Computed values

Formula; Space group; System; Method; Remark; Result; experimental value
half-Heusler YNiSb; -; -; PET-OMAD-S (machine-learned potential); -; "longitudinal speed of sound in a polycrystal 4.896 km/s; transverse speed of sound in a polycrystal 2.828 km/s; elastic Debye temperature 341.2 K"; -
rock-salt PbSe; Fm-3m; -; DFT-HSE06; -; theoretical smallest direct gap 0.734 eV; smallest direct gap = 0.29 eV (rocksalt, 300 K)
Ga3BP4; P-43m; -; DFT-PBE; -; mean electron effective mass 0.28 m_e; -
wurtzite zinc monosulfide; -; -; DFT-PBEsol; -; "shear modulus (Hill average) 33.88 GPa; Young's modulus (Hill average) 88.96 GPa; elastic constant C11 126.9 GPa; elastic constant C12 60.68 GPa; elastic constant C13 46.97 GPa"; shear modulus = 33.3 GPa (single crystal), Young's modulus = 87.3 GPa (single crystal), C11 = 131.2 GPa, C12 = 59 GPa (single crystal, ultrasonic), C13 = 46 GPa (single crystal, ultrasonic)
B1 In1 P1 Sb1; R3m; +3% biaxial strain parallel to (0001); DFT-PBEsol; -; bulk modulus 62 GPa; -
HfZr2NbN4; P-6m2; -; DFT-r2SCAN; -; formation energy -1.72 eV/atom; -
scheelite-type BaMoO4; I41/a; -; HSE06@PBE; -; theoretical smallest direct gap 5.867 eV; optical gap = 4.3 eV (scheelite, powder, solid-state synthesis at 900 C, crystallite size 154 nm, UV-Vis absorption)
Ge2 W1 Zr1; P-6m2; -; PET-OMat-S (machine-learned potential); without LO-TO splitting; highest zone-center phonon frequency 257 cm-1; -